formula & space group & system & theory & remark & ω$_{max}$(Γ) [cm^-1] & lab value \\
\hline
ZrMoO$_{5}$ & #6 & - & CHGNet 0.3.0+D3(BJ) (machine-learned potential) & without LO-TO splitting & 854 & - \\
PtCu$_{2}$Al & #10 & - & EAM (force field) & doubtful: it relaxed to a cell whose proportions differ from the given one's by over 8%; without LO-TO splitting & 320 & - \\
Sc$_{2}$O$_{3}$ & #167 & ε = -3% along [1$\bar{1}$00], all other strain components zero & PET-OMat-S (machine-learned potential) & without LO-TO splitting & 651 & unstrained Sc2O3 (Ia-3): highest zone-centre phonon 669 cm⁻¹ (powder, Raman) \\
orthorhombic FeS$_{2}$ & - & biaxially strained by -1% in the (001) plane & DFT (r2SCAN) & without LO-TO splitting & 471 & unstrained FeS2 (Pnnm): highest zone-centre phonon 455 cm⁻¹ (Raman scattering) \\
WIr$_{3}$ & #221 & - & MACE-MPA-0 (machine-learned potential) & without LO-TO splitting & 161 & - \\
PbCdTe$_{2}$ & #156 & - & SevenNet-l3i5 (machine-learned potential) & without LO-TO splitting & 135 & - \\
L12 Fe$_{3}$Pt & #221 & biaxially strained by +2% in the (001) plane & DFT-PBE & without LO-TO splitting & 271 & - \\
Sc$_{2}$InN$_{3}$ & #139 & ε = -2.25% along [001], all other strain components zero & SevenNet-0 (machine-learned potential) & without LO-TO splitting & 559 & - \\
YCd & Pm-3m & - & PET-OMat-S (machine-learned potential) & without LO-TO splitting & 120 & - \\
Ti$_{2}$MoN$_{3}$ & #164 & - & PET-OMAD-S (machine-learned potential) & without LO-TO splitting & 589 & - \\
GeSc$_{2}$Se$_{2}$Te$_{2}$ & #119 & - & PET-MAD-S 1.6 (machine-learned potential) & without LO-TO splitting & 252 & - \\
Ni3Cd3AlAs & Pmm2 & - & SevenNet-0 (machine-learned potential) & without LO-TO splitting & 305 & - \\
K$_{5}$NaTe$_{3}$ & #189 & - & PET-MAD-S 1.6+D3(BJ) (machine-learned potential) & without LO-TO splitting & 223 & - \\
Mg2SnSiN4 & I-4 & -0.75% uniaxial strain along [100] & PET-OMat-S+D3(BJ) (machine-learned potential) & without LO-TO splitting & 770 & - \\
RuCoPtNi & #25 & - & PET-OMat-S (machine-learned potential) & without LO-TO splitting & 235 & - \\
HgIn$_{2}$As$_{2}$Br$_{2}$ & #5 & - & DFT-PBE & without LO-TO splitting & 233 & - \\
ordered In$_{0.1}$Ga$_{0.1}$Al$_{0.8}$P & #8 & - & PET-MAD-S 1.6 (machine-learned potential) & without LO-TO splitting & 463 & - \\
ordered CdS$_{0.5}$Se$_{0.5}$ & - & sheet & PET-OMAD-S (machine-learned potential) & without LO-TO splitting & 225 & - \\
ordered Rb$_{0.5}$K$_{0.5}$AlH$_{4}$ & #65 & - & SevenNet-0 (machine-learned potential) & doubtful; without LO-TO splitting & 1687 & - \\
ordered MnZr$_{0.5}$Ti$_{0.5}$O$_{3}$ & #146 & - & rigid-ion Morse (force field) & without LO-TO splitting & 784 & - \\
MgY$_{2}$Se$_{4}$ & #187 & - & PET-OMat-S (machine-learned potential) & without LO-TO splitting & 288 & - \\
L12 La$_{3}$In & - & biaxially strained by +2% in the (110) plane & MACE-MPA-0 (machine-learned potential) & without LO-TO splitting & 89 & - \\
BeGa$_{2}$O$_{4}$ & #11 & under biaxial strain of +3.6% in the (001) plane, other dimensions fixed & PET-OMat-S+D3(BJ) (machine-learned potential) & without LO-TO splitting & 773 & - \\
YAlO$_{3}$ & #167 & - & MACE-MPA-0 (machine-learned potential) & without LO-TO splitting & 748 & - \\